lutetium digermanate [C2/m] was studied in r²SCAN+D3(BJ), where its calculated band gap equals 4.53 eV.

A sheet of NpSe3 [P21/m] (2 layers) was studied in rVV10+SOC, where its calculated band gap equals 0.00 eV.

A (0 1 0)-oriented surface of NbBiBa<sub>2</sub>O<sub>6</sub> [C2/m] (thickness t = 12.0 Å) was studied in HSE06, where its calculated band gap equals 3.64 eV. In the lab, NbBiBa2O6 (double perovskite, R-3) shows a band gap of 2.8 eV (film, 300 K, UV-vis-NIR absorption).

Within HSE06, a (0 1 0)-oriented surface of AlCo<sub>3</sub>Mn<sub>2</sub> [Cmmm] (thickness t = 11.9 Å) is found to have a calculated band gap of 0.00 eV.

Hg<sub>2</sub>CdS<sub>3</sub> [Cc] was studied in HSE06, where its calculated band gap equals 0.92 eV.

Ag<sub>2</sub>CaBaTe<sub>2</sub>F<sub>2</sub> [P4mm] was studied in HSE06, where its calculated band gap equals 2.17 eV.

A (1 1 0)-oriented surface of disodium peroxide [Cmce] (thickness t = 6.4 Å) was studied in PBEsol+D3, where its calculated band gap equals 1.99 eV.

Within HISS, a (10-10)-oriented surface of barium iridium trioxide [P6<sub>3</sub>mc] (thickness t = 9.9 Å) (remark: doubtful) is found to have a calculated band gap of 0.27 eV. Experiment gives bulk BaIrO3 (9R, C2/m) an optical gap of 0.15 eV (single crystal, approximate, gap opening below the 180 K magnetic transition).

platinum disulphide [Pbca] was studied in HSE06, where its calculated band gap equals 1.97 eV. In experiments on PtS2 (P-3m1), the band gap is 0.95 eV.

A (10-10)-oriented surface of SrBa<sub>2</sub>S<sub>3</sub> [P-3m1] (thickness t = 11.4 Å) was studied in HSEsol, where its calculated band gap equals 2.11 eV.

Within N12, Pb<sub>3</sub>Cu<sub>2</sub>MnSc<sub>3</sub> [Amm2] is found to have a calculated band gap of 0.00 eV.

A (1 0 1)-oriented surface of WNb<sub>2</sub>Si<sub>2</sub> [P4/mbm] (thickness t = 9.3 Å) was studied in PBEsol, where its calculated band gap equals 0.00 eV.